Crystal  Space group  Case  Theory  Remark  Result  measured
LaYSbP  R3m  -  TPSS  -  density of states within about 0.2 eV of the Fermi level 0.161 states/eV per atom; mean Fermi velocity 5.461 10⁵ m/s  -
PbCu₂SiTe₄  I222  -  DFT-HSE06  -  calculated smallest direct gap 0.702 eV; median energy of the optical transitions 3.466 eV  -
Mg2Zn3Te2O3  P1  -  DFT-r2SCAN  -  mean electron mass 0.17 electron masses  -
Ga₃PAsSb  P3m1  ε_[0001] = +2%, uniaxial  DFT-HSE06  -  calculated band gap 0.22 eV  -
Au5Li  P-62m  -  HSEsol  -  density of states within about 0.2 eV of the Fermi level 0.203 states/eV per atom  -
FeNiSi  P6₃/mmc  -  DFT-HSE06  -  density of states within about 0.2 eV of the Fermi level 0.283 states/eV per atom; spin polarisation near the Fermi level -40.57 %; largest spin moment on one atom 3.186 μB  -
SrMnPtAs2  F222  -  PBEsol+DMFT  -  largest lasting moment of a d shell in the paramagnet 3.212 μB; largest instantaneous moment of a d shell 3.437 μB  -
C18H10Cl2O2S2  P-1  -1.5% uniaxial strain along [100]  HSE06+D3  -  volume 11.4 Å³ per atom  unstrained C18H10Cl2O2S2 (P-1): volume 11.20 Å³/atom (130 K, diffraction)
Li₂MgSn  F4̄3m  -  AM05  -  density of states within about 0.2 eV of the Fermi level 0.094 states/eV per atom  -
Ni₃Mn₃Ga₂  Pmmm  -  DFT-PBEsol  not the ground state  lowest optical phonon at the zone centre (negative if imaginary) 146.3 cm⁻¹  -
Rh2ZnCoBi8  I4/mmm  -  DFT-r2SCAN  -  volume 25.3 Å³ per atom  -
4Hc-tantalum(IV) selenide  P6₃mc  (0001) biaxial strain, ε = +0.5%  HSE06+D3(BJ)  -  density of states within about 0.4 eV of the Fermi level 0.514 states/eV per atom  -